DFT results

Calculations on YTiRuO6 (space group Pna21) with DFT (r2SCAN) yield a mass density of 5.41 g/cm^3, a formation energy with respect to competing phases of -21 meV atom⁻¹ and a cohesive energy of 6.24 eV atom⁻¹.

Calculations on LiBa2GaP2H2 (space group P-4m2) with DFT (r2SCAN) yield a mass density of 4.25 g/cm^3, a formation energy with respect to competing phases of -6 meV atom⁻¹ and a cohesive energy of 3.35 eV atom⁻¹.

Calculations on Cu2NiTiO4 (copper nickel titanium oxide) (space group #57) with r2SCAN+U yield a formation energy per atom of -1.76 eV atom⁻¹.

With PBE0, of the electrons alone, at long wavelengths, we obtain for ErReO5 (space group I-4) a Δn of 0.024 and a real part of the refractive index of 1.600.

Calculations on K2MgGeO4 (space group #29) with hybrid DFT (HSE06) yield a calculated band-gap energy of 5.49 eV.

With DFT (PBEsol), we obtain for Ca2Y3Bi4Hf3O8 (space group Amm2) a bulk modulus K of 80 GPa.

Calculations on GaCl (gallium chloride) (space group #225) with hybrid DFT (HSE06) (remark: or more) yield a HSE06 minimum direct VB1–VB2 splitting near the VBM of 3.00 eV.

Calculations on Ti3Ru3P2S (space group P-6) with r2SCAN+rVV10 yield a formation energy per atom of -1.03 eV atom⁻¹.

With DFT (r2SCAN), we obtain for the Li-Mg-Al compound Li2MgAl (space group #216) a formation energy per atom of -0.12 eV atom⁻¹.

With DFT (r2SCAN), we obtain for Rb2K4O (rubidium potassium oxide) (space group #139) a mass density of 1.36 g/cm^3, a formation energy with respect to competing phases of 22 meV atom⁻¹, a cohesive energy of 1.59 eV atom⁻¹ and a N(EF) of 0.47 per eV per atom.

Calculations on Rb4Pd2PoSe2S (space group #25) with vdW-DF3-opt2 yield a formation energy per atom of -0.85 eV atom⁻¹.

Calculations on Mg7SiN6 (space group Ibam) with TASK yield a calculated TASK band gap indirectness (E_dir − Eg) of 0.18 eV.

With DFT (r2SCAN), we obtain for a (110)-oriented surface of MnCoSi4 (manganese cobalt silicide) (space group #12) (nonmagnetic calculation) a work function Φ of 4.99 eV.

Calculations on TlLa6Te8 (space group Fm-3m) with r2SCAN+rVV10 yield a total magnetic moment per atom of 0.00 μ_B/atom.

Experiment gives Fe23B6 (Fm-3m) a volume of 10.74 Å³/atom (diffraction). With DFT (r2SCAN), we obtain for fcc Fe23B6 an average volume per atom of 10.4 Å3/atom.

Calculations on GaVO4 (gallium vanadium oxide) (space group #13) with HSEsol, of the electrons alone, at long wavelengths yield a real part of the refractive index of 1.729 and a Δn of 0.049.

Calculations on GaGeSe (space group #164) with hybrid DFT (HSE06) yield a calculated band-gap energy of 0.76 eV.

Calculations on NH4In4IBr4 (space group #81) with an optimally tuned hybrid (PBE-based, with a spin-orbit correction) yield a min. direct gap minus Eg (optimally tuned hybrid DFT) of 0.10 eV.

Calculations on IrAlSi (iridium aluminum silicide) (space group #41) with DD-r2SCANH with spin-orbit coupling yield a bandgap difference (lowest direct − fundamental, DD-r2SCANH) of 0.09 eV.

With r2SCAN+rVV10, we obtain for In7Ir9S24 (indium iridium sulfide) (space group #12) an average volume per atom of 20.4 Å3/atom.

Calculations on ScNiH3 (scandium nickel hydride) (space group #63) with r2SCAN, from the Fermi surface yield a mean free-carrier plasma frequency ωpl of 3.95 eV.

With r2SCAN, from the Fermi surface, we obtain for Ti6Sb2N (space group P-3m1) a mean free-carrier plasma frequency ωpl of 2.45 eV.

Calculations on HfNiGe (hafnium nickel germanide) (space group #216) with DFT (r2SCAN) yield a formation energy per atom of -0.80 eV atom⁻¹.

Calculations on a (11-24)-oriented surface of AgCl (silver chloride) (space group #194) with DFT (r2SCAN) yield a specific surface energy of 0.16 J/m².